Simulation summary

indium gallium bismuth sulfide (InGaBi$_2$S$_2$) [#8], [001], [010] shear strain component = +2.25% by rVV10 (remark: without LO-TO splitting) -> highest phonon wavenumber at q = 0 (without LO–TO splitting) 260 cm-1
Ba2BiTaO6 [R-3], at 5 GPa by rVV10 -> calculated band gap 2.51 eV; vs experimental value: Ba2BiTaO6 (R-3): band gap 3.2 eV (film, 40 nm, optical absorption)